At the PBEsol+D3 level, a neutral Ba monovacancy (VBa) in Ba1 Cu2 O4 (I41/a, No. 88) (calculated in a cell of 28 atoms) shows a computed largest gap near EF of 0.410 eV and a computed HOMO-LUMO energy gap ΔEHL of 0.000 eV. At the LDA level, a neutral Sc monovacancy (VSc) (site 1 of 4) in Ga1 N8 Sc5 Y2 (C222, No. 21) (calculated in a cell of 32 atoms) shows a computed largest gap near EF of 0.607 eV and a computed HOMO-LUMO energy gap ΔEHL of 0.000 eV. At the r²SCAN level, a substitutional vanadium impurity at the In site in delafossite AgInO2 (1 out of 7) shows a computed largest gap near EF of 0.938 eV and a computed HOMO-LUMO energy gap ΔEHL of 0.000 eV. Experimentally, AgInO2 (R-3m) has an optical gap of 2.1 eV (from a Tauc plot, at an unstated temperature, by diffuse reflectance, on a powder). According to PBEsol, Al substituting for Ga in OsGa2 (Fddd) (1 in 24) has a computed largest gap near EF of 0.706 eV and a computed HOMO-LUMO energy gap ΔEHL of 0.706 eV. According to HSE06, Y substituting for Sr in double perovskite Sr2AlTaO6 (Fm-3m) (25% Y) has a computed largest gap near EF of 5.404 eV and a computed HOMO-LUMO energy gap ΔEHL of 0.000 eV. At the DD-RSH-CAM level, orthorhombic FeSi2 shows a computed largest gap near EF of 1.539 eV and a computed HOMO-LUMO energy gap ΔEHL of 1.539 eV. In the lab, it shows a band gap of 0.87 eV (direct, optical absorption). At the PBEsol level, Ag1 Ba1 F5 (P-1, No. 2) shows a computed largest gap near EF of 4.213 eV and a computed HOMO-LUMO energy gap ΔEHL of 1.504 eV. At the r2SCAN+D3(BJ) level, a substitutional Y impurity at the Ta site (YTa) (site 1 of 2) in O11 Sr1 Ta4 (P6322, No. 182) (1 out of 8) shows a computed largest gap near EF of 3.505 eV and a computed HOMO-LUMO energy gap ΔEHL of 0.527 eV. According to DD-r2SCANH, Hf5SSe9 (P3m1) has a computed largest gap near EF of 1.341 eV and a computed HOMO-LUMO energy gap ΔEHL of 1.341 eV. According to N12-SX, a substitutional Se impurity at the I site (SeI) (next to 1 Ca and 2 Cd) in Ca1 Cd1 I4 (C2/m, No. 12) (1 out of 24) has a computed largest gap near EF of 1.849 eV, a computed HOMO-LUMO energy gap ΔEHL of 1.241 eV, a net magnetic moment of the simulation cell (spin only) of 1 μ_B and a maximum local spin moment of 0.492 μ_B. At the HSE06 level, Al1 Ga3 In2 Sb6 (Pm, No. 6) shows a computed largest gap near EF of 0.508 eV and a computed HOMO-LUMO energy gap ΔEHL of 0.508 eV. According to HSEsol, Ba1 Ca1 Te3 Zn1 (Cmcm, No. 63) has a computed largest gap near EF of 2.043 eV and a computed HOMO-LUMO energy gap ΔEHL of 2.043 eV. According to BLYP, a substitutional Ag impurity at the Ca site (AgCa) in rock salt CaO (Fm-3m, No. 225) (1 out of 27) has a computed largest gap near EF of 3.289 eV and a computed HOMO-LUMO energy gap ΔEHL of 0.000 eV. When undoped CaO (Fm-3m) is measured, the band gap is 7.0 eV. According to HSE06, neutral Cl on the As site (ClAs) (site 1 of 2) in As2 Ba4 Cl1 I1 (P2/m, No. 10) (calculated in a cell of 32 atoms) has a computed largest gap near EF of 1.681 eV and a computed HOMO-LUMO energy gap ΔEHL of 0.000 eV. According to PBEsol, a substitutional C impurity at the As site (CAs) in As1 Ca1 N1 Sr2 (Imma, No. 74) (1 out of 6) (remark: doubtful) has a computed largest gap near EF of 0.386 eV. At the HSE06 level, a substitutional Au impurity at the Cd site (AuCd) (next to 1 S and 3 Se) in Cd5 Hg1 S2 Se4 (P3, No. 143) (1 out of 15) shows a computed largest gap near EF of 0.741 eV, a computed HOMO-LUMO energy gap ΔEHL of 0.000 eV, a net magnetic moment of the simulation cell (spin only) of 1 μ_B and a maximum local spin moment of 0.192 μ_B. At the HSE06 level, a neutral native Cr interstitial (Cr_i) in Cd1 Cr1 I1 O6 (P312, No. 149) (calculated in a cell of 27 atoms) (remark: not the ground state) shows a computed largest gap near EF of 1.757 eV, a computed HOMO-LUMO energy gap ΔEHL of 1.072 eV, a net magnetic moment of the simulation cell (spin only) of 9 μ_B and a maximum local spin moment of 2.546 μ_B. According to PBE0-1/3, Cd1 S1 Te2 Zn2 (C222, No. 21) has a computed largest gap near EF of 1.794 eV and a computed HOMO-LUMO energy gap ΔEHL of 1.794 eV. According to rVV10, WSeTe (Pmmn) has a computed largest gap near EF of 0.790 eV and a computed HOMO-LUMO energy gap ΔEHL of 0.790 eV. According to r²SCAN, a substitutional Nb impurity at the Si site (NbSi) in cubic perovskite SrSiO3 (dopant: Nb, 25%) (remark: doubtful: the run may have ended in a false, metastable or unconverged electronic or spin state) has a computed largest gap near EF of 2.936 eV and a computed HOMO-LUMO energy gap ΔEHL of 0.000 eV. At the DD-r2SCANH level, Cu1 La1 O3 (Ama2, No. 40) shows a computed largest gap near EF of 2.615 eV and a computed HOMO-LUMO energy gap ΔEHL of 2.615 eV. At the HSE06 level, neutral Ga on the In site (GaIn) (site 5 of 5) in As3 Ga1 In5 P3 (Pm, No. 6) (calculated in a cell of 24 atoms) shows a computed largest gap near EF of 0.680 eV and a computed HOMO-LUMO energy gap ΔEHL of 0.680 eV. According to HISS, MgCu2SiS4 (Pmn21) has a computed largest gap near EF of 3.744 eV and a computed HOMO-LUMO energy gap ΔEHL of 3.744 eV. In the lab, it shows a band gap of 3.2 eV (powder, UV/Vis/NIR diffuse reflectance). At the HSEsol level, neutral Pd on the Pt site (PdPt) (site 3 of 4) in Ge2 Pd1 Pt1 Ti2 (Pm, No. 6) (calculated in a cell of 48 atoms) shows a computed largest gap near EF of 1.155 eV and a computed HOMO-LUMO energy gap ΔEHL of 1.155 eV. At the PBEsol level, a substitutional O impurity at the N site (ON) (next to 3 Al and 1 In) in Al4 In1 N5 (I-4, No. 82) (1 out of 20) shows a computed largest gap near EF of 2.447 eV and a computed HOMO-LUMO energy gap ΔEHL of 0.000 eV. Experiment gives Al0.8In0.2N (alloy, P63mc) a band gap of 4.44 eV (film, in the basal plane, 300 K, spectroscopic ellipsometry). According to HSE06, Hf substituting for Ba in Ruddlesden-Popper Ba2ZrO4 (I4/mmm) (1 in 10) (remark: doubtful: the moment doesn't fit the electron count, so bands are partly filled on this k-mesh) has a computed largest gap near EF of 4.603 eV, a computed HOMO-LUMO energy gap ΔEHL of 0.000 eV, a net magnetic moment of the simulation cell (spin only) of 1.5 μ_B and a maximum local spin moment of 0.125 μ_B. According to sX-LDA, a substitutional Si impurity at the W site (SiW) in tetragonal WO3 (P4/nmm, No. 129) (1 out of 8) (remark: doubtful) has a computed largest gap near EF of 1.065 eV. In the lab, WO3 (P21/c) shows a band gap of 2.7 eV (n-type). According to PBEsol, a substitutional Cd impurity at the Na site (CdNa) (7-fold site) in Na2 Pd1 S2 (Cmc21, No. 36) (1 out of 12) has a computed largest gap near EF of 0.819 eV and a computed HOMO-LUMO energy gap ΔEHL of 0.000 eV. According to HSE06, a neutral Te monovacancy (VTe) (site 2 of 2) in Ge6 S3 Se1 Te2 (Pm, No. 6) (calculated in a cell of 24 atoms) has a computed largest gap near EF of 0.523 eV and a computed HOMO-LUMO energy gap ΔEHL of 0.523 eV. According to HSE06, Ag substituting for Zn in Zn2Sn2PAs3 (C2) (1 in 12) has a computed largest gap near EF of 0.762 eV and a computed HOMO-LUMO energy gap ΔEHL of 0.000 eV. According to GW (G0W0 from HSE06), neutral Cl on the Li site (ClLi) in Cl2 Li1 (P-1, No. 2) (calculated in a cell of 24 atoms) has a computed largest gap near EF of 4.981 eV and a computed HOMO-LUMO energy gap ΔEHL of 4.981 eV. According to HSE06, a substitutional Ge impurity at the Zn site (GeZn) in Te1 Zn1 (P6422, No. 181) (1 out of 12) has a computed largest gap near EF of 1.177 eV and a computed HOMO-LUMO energy gap ΔEHL of 1.177 eV. In experiments on undoped Te1 Zn1 (F-43m), the band gap is 2.2 eV (approximate).